Computed values

formula; symmetry; system; method; remark; result; experimental value
LiPF6 (lithium hexafluorophosphate); Fm-3m, no. 225; -; HSE06; -; calculated band-gap energy 10.35 eV; -
HfTiPt3; Cmcm, no. 63; -; LDA; -; density of electronic states g(E) within roughly 0.4 eV on either side of the Fermi level 0.618 states/eV per atom; -
Au3In4Sn2; P-3m1, no. 164; neutral antisite gold on the tin sublattice (AuSn), 36-atom cell, from the pure elements; r²SCAN; -; E_f -0.06 eV; -
La4AuAg2Ga(11-20); R-3m, no. 166; 7.9 Å film; r²SCAN; -; density of electronic states g(E) within roughly 0.2 eV on either side of the Fermi level 0.920 states/eV per atom; -
PdNi3In6(11-20); P3m1, no. 156; 6.6 Å film; HSE06; -; vacuum work function 4.35 eV; -
Nb3Se4; P63/m, no. 176; lutetium on the niobium site (LuNb), 1 in 12; PBEsol; -; density of electronic states g(E) within roughly 0.4 eV on either side of the Fermi level 0.387 states/eV per atom; -
Fe5Co; P-3m1, no. 164; -; vdW-DF2; -; "density of electronic states g(E) within roughly 0.2 eV on either side of the Fermi level 0.954 states/eV per atom; spin polarization around the Fermi energy 34.66 %; highest spin magnetic moment among all atomic sites 2.353 μ_B"; -
Mn2NiAl3(1 1 0); P4/mmm, no. 123; 5.9 Å film; WC; -; vacuum work function 4.44 eV; -
YPd3Ga4; P4/mmm, no. 123; -; r²SCAN; -; "length of lattice vector a 4.095 Å; unit-cell parameter c 8.619 Å"; -
Zr4ZnGa; P4/mcc; (101) surface, 4.1 Å film; r2SCAN+SOC; -; density of electronic states g(E) within roughly 0.2 eV on either side of the Fermi level 1.238 states/eV per atom; -
zircon-type lutetium vanadate; I41/amd, no. 141; -; DD-RSH-CAM; -; calculated band-gap energy 6.04 eV; band gap = 3.79 eV (normal-incidence reflectance maximum)
In4NP3; P3m1; (11-20) surface, 4.0 Å film; PET-OMat-S+D3(BJ) (machine-learned potential); -; surface energy γ 0.59 J/m2; -
SrPt3Si2(10-10); P63/mmc, no. 194; 7.2 Å film; PBEsol; -; vacuum work function 4.43 eV; -
B20 nickel monosilicide; -; lead on the nickel site (PbNi), 25% Pb; PBEsol; -; density of electronic states g(E) within roughly 0.4 eV on either side of the Fermi level 0.499 states/eV per atom; -
SrCeN2(10-10); R-3m, no. 166; 10.4 Å film; r2SCAN+D3(BJ); -; vacuum work function 2.87 eV; -
Rb2RuCl5Br(1 0 0); I4mm, no. 107; 7.0 Å film; r²SCAN; -; highest spin magnetic moment among all atomic sites 1.453 μ_B; -
TiSi2; C2/c; Be substituting for Si (12-fold site), 1 in 20; HSE06; -; density of electronic states g(E) within roughly 0.4 eV on either side of the Fermi level 0.185 states/eV per atom; -
SrMgC4; C2/m, no. 12; -; LDA; doubtful: it includes the strain energy of another functional's geometry; ΔH_mix relative to MgC2 (C2/m) and SrC2 (C2/m) -2.119 meV atom⁻¹; -
La2Rh4GaAs3; C222, no. 21; -; r²SCAN; -; "length of lattice vector a 6.016 Å; b-axis length 6.018 Å; unit-cell parameter c 10.21 Å"; -
Ge5Si7; Pm, no. 6; neutral silicon monovacancy (VSi) (site 3 of 7), 24-atom cell, Si-rich; LDA; doubtful: it includes the strain energy of another functional's geometry; E_f 2.74 eV; -
SrAuP(1 0 0); Cmc21, no. 36; 12.0 Å film; MS1; -; calculated minimum direct band gap 0.718 eV; -
Sn5HgSe6; C2/m; -; BEEF-vdW; -; density of electronic states g(E) within roughly 0.4 eV on either side of the Fermi level 0.282 states/eV per atom; -
Pt2AgZn2; P4/mbm, no. 127; -; rev-vdW-DF2; doubtful: it includes the strain energy of another functional's geometry; enthalpy of formation -0.34 eV atom⁻¹; -
CdAs2 (cadmium diarsenide); I4122, no. 98; manganese on the arsenic site (MnAs), 1 in 16; mBEEF; doubtful: it includes the strain energy of another functional's geometry; energy of substitution 1.88 eV; -
Ag2Al2SSe3; C2; -; HSE06; -; "energy at which optical absorption first reaches 10 per micrometre 4.028 eV; reflectivity R(λ = 589 nm) 17.59 %; index of refraction at 589 nm 2.445; extinction coefficient at 589 nm 0.000; index of refraction at 193 nm 2.513; extinction coefficient at 193 nm 1.523"; -
ordered HgSe0.5Te0.5(1 0 0); P-4m2, no. 115; 6.7 Å film; PBEsol; -; valence band maximum below the vacuum level 4.97 eV; -
AgIn3(11-20); P-6m2, no. 187; 9.7 Å film; r²SCAN; doubtful: the cells may differ in a second way, such as a distortion that only some of them made, so their differences needn't come from the stated change; vacuum work function 4.03 eV; -
Sr2MgAu3Al4; C222, no. 21; thallium on the aluminum site (TlAl) (site 1 of 3), 1 in 12; r²SCAN; -; density of electronic states g(E) within roughly 0.4 eV on either side of the Fermi level 0.457 states/eV per atom; -
Ti2Ta2Zn; Fmmm; (001) surface, 11.0 Å film; SOGGA; -; density of electronic states g(E) within roughly 0.2 eV on either side of the Fermi level 1.180 states/eV per atom; -
ordered In0.75Al0.25As(11-20); P3m1, no. 156; 6.3 Å film; r²SCAN; -; electron affinity χ 4.20 eV; -
Cd5HgS3Se3; P3m1; -; DD-r2SCANH; -; "calculated largest gap near EF 1.362 eV; calculated ε(lowest unoccupied) − ε(highest occupied) 1.362 eV"; -
Fe2PtNi(1 0 0); I-4m2, no. 119; 3.7 Å film; r²SCAN; -; magnetic moment per atom 1.90 μB/atom; -